First-principles data

formula; symmetry; system; experiment; method; volume [Å³ per atom]
In₄PAs₃; Pmm2, #25; -; -; PET-MAD-S 1.6 (machine-learned potential); 27.7
AuInSbCl; R3m; at 1.5 GPa; -; PBE; 27.0
TiCo₂Al; P4/mmm, #123; -; -; PBE; 12.5
BN; Fm-3m, #225; -; BN (F-43m): volume 5.91 Å³/atom (diffraction); LDA; 5.2